DFT results

GW (G0W0 from HSE06) gives KNaZnCdSbAs in P3m1 a computed E_gap of 0.97 eV.
WC predicts that MgV4Co5 in P4/mmm has a density of states N(E) averaged over approximately EF ± 0.2 eV of 0.934 states/eV per atom, a spin polarisation near the Fermi level of 57.84 % and a maximum local spin moment of 1.350 μB.
r2SCAN gives Li2GaMnSe4 in P2/m (spins alternating (010) planes) a computed E_gap of 0.00 eV.
revTPSS gives Nb2O5 in Pmma a computed E_gap of 1.44 eV. Experiment gives Nb2O5 (phase not stated) a band gap of 3.41 eV.
rev-vdW-DF2 predicts that cinnabar (mercuric sulfide) has a computed E_gap of 1.14 eV. In experiments on it, the band gap is 2.1 eV (red form).
rVV10 predicts that tetragonal CHN (at 1 GPa) has a volume per atom of 11.5 A^3/atom.
PBEsol gives ZnHg2SSe2 in Cmc21 a computed E_gap of 0.00 eV.
GLLB-SC gives MgHg2Zn3Se6 in Pmm2 a direction-averaged hole mass mh (harmonic mean) of 0.237 mₑ.
r2SCAN+D3(BJ) predicts that TiS3 in P21/m has a computed Eg^dir of 0.541 eV. When it is measured, the band gap is 0.9 eV (77 K, photocurrent spectroscopy).
r2SCAN gives Ga3Al5PAs7 in Pm (-0.8% uniaxial strain along [001]) a direction-averaged hole mass mh (harmonic mean) of 0.244 mₑ, an E_strain of 0.654 meV per atom and a σ_uniaxial (tensile > 0) of -1.121 GPa.
PET-OMat-S (machine-learned potential) predicts that Sr2AgAl in P21/m (remark: doubtful: it relaxed to a cell whose proportions differ from the given one's by over 8%) has a frequency of the lowest Γ-point optical mode (negative values denote imaginary frequencies) of 51.74 cm-1.
LDA predicts that CrGeF4 in C2/c (at 3 GPa) has a maximum local spin moment of 3.950 μB.
r2SCAN gives NiIr7 in I4/mmm (on the lattice of NiCu7) a second-order elastic constant C33 of 1234 GPa, a second-order elastic constant C44 of 501.8 GPa, an isotropic Poisson ratio (VRH) of 0.308, a vL (polycrystal) of 7.348 km/s, a polycrystalline transverse sound velocity of 3.869 km/s and a ΘD (elastic) of 574.3 K.
HSE06 gives Ca2YO3 in P-3m1 a volume per atom of 13.7 A^3/atom.
vdW-DF-C09 predicts that niobium metal in Im-3m has a density of states N(E) averaged over approximately EF ± 0.2 eV of 1.541 states/eV per atom and a Fermi-surface average of vF of 5.588 10⁵ m/s.
LDA predicts that Ni8N in Fm-3m has a density of states N(E) averaged over approximately EF ± 0.2 eV of 1.419 states/eV per atom, a spin polarisation near the Fermi level of -36.80 % and a maximum local spin moment of 0.567 μB.
r2SCAN predicts that Fe3Co4Si in I4/mmm has a density of 7.982 g/cm3, an average distance from each atom to its closest neighbor of 2.433 Å, a lattice parameter a of 5.623 Å and a unit-cell edge length c of 11.35 Å.
PBEsol gives Hg2Zn6SeSTe6 in Cm (remark: doubtful: two programs disagree under PBEsol) a computed E_gap of 0.18 eV.
LDA predicts that TcAuF6 in R-3 (remark: doubtful: the average over energy may be far from the value at the Fermi level itself, and can even change the other way) has a density of states N(E) averaged over approximately EF ± 0.2 eV of 1.386 states/eV per atom.
MACE-MPA-0 (machine-learned potential) gives Au4Zn in I4/mmm (remark: without LO-TO splitting) a highest-frequency Γ mode without LO–TO splitting of 154 cm-1.
r2SCAN+D3(BJ) gives C10H12P2O4 in P-1 (at 1 GPa) a volume per atom of 9.7 A^3/atom.
PBEsol gives Co5Hg in Cmmm a magnetization M of 1.29 μ_B/atom.
PBEsol predicts that antiperovskite Sc3InN (+1.5% uniaxial strain along [001]) (remark: doubtful: two programs disagree under PBEsol) has an extinction coefficient κ (λ = 589 nm) of 2.918.
r2SCAN gives hexagonal tantalum diboride (+3.6% uniaxial strain along [11-20]) a computed E_gap of 0.00 eV. Measurements on unstrained TaB2 (P6/mmm) find a band gap of 0 eV (metallic, no gap).